Computed values

compound & space group & case & method & remark & maximum zone-center phonon frequency (no LO-TO splitting) [cm^-1] & expt. \\
\hline
cubic Hf₃MoC₄ & Pm3̄m, No. 221 & - & DFT-PBEsol & without LO-TO splitting & 591 & - \\
tetragonal Sr₂Ca₂Bi₂S & I4/mmm, No. 139 & -1.5% [001] uniaxial strain & DFT-HSE06 & without LO-TO splitting & 386 & - \\
tetragonal Cu₂ZnSnS₄ (copper zinc tin sulfide) & I4̄, No. 82 & -3% [001] uniaxial strain & DFT-r2SCAN & without LO-TO splitting & 345 & unstrained Cu2ZnSnS4 (I-4): highest zone-centre phonon 352 cm⁻¹ (single crystal, polarised Raman scattering) \\
orthorhombic SrSnO₃ (strontium stannate) & Imma, No. 74 & strained +6.75% in shear between [001] and [100] & DFT-r2SCAN & without LO-TO splitting & 769 & - \\
Ir2RhCu & Pmm2 & - & DFT-PBEsol & without LO-TO splitting & 237 & - \\
rhombohedral Rb₄KH₅ & R3̄m, No. 166 & under biaxial strain of -2% in the (0001) plane & DFT-PBEsol & without LO-TO splitting & 763 & - \\
rhombohedral CsAsS₂ & R3̄m, No. 166 & - & MACE-MPA-0 (machine-learned potential) & without LO-TO splitting & 254 & - \\
trigonal Y₂Zn₆Ga & P3̄m1, No. 164 & - & DFT-PBEsol & without LO-TO splitting & 211 & - \\
orthorhombic Pb₅Se₄Te & Immm, No. 71 & - & DFT-PBEsol & without LO-TO splitting & 141 & - \\
Cd3Zn2Te5 & R3m & +3% uniaxial strain along [11-20], other dimensions held & PET-OMat-S (machine-learned potential) & without LO-TO splitting & 171 & - \\
monoclinic CoAlSi & P2₁/m, No. 11 & - & SevenNet-0 (machine-learned potential) & without LO-TO splitting & 373 & - \\
tetragonal TiPtHg & P4/nmm, No. 129 & strained +1.2% in shear between [100] and [001] & DFT-r2SCAN & without LO-TO splitting & 257 & - \\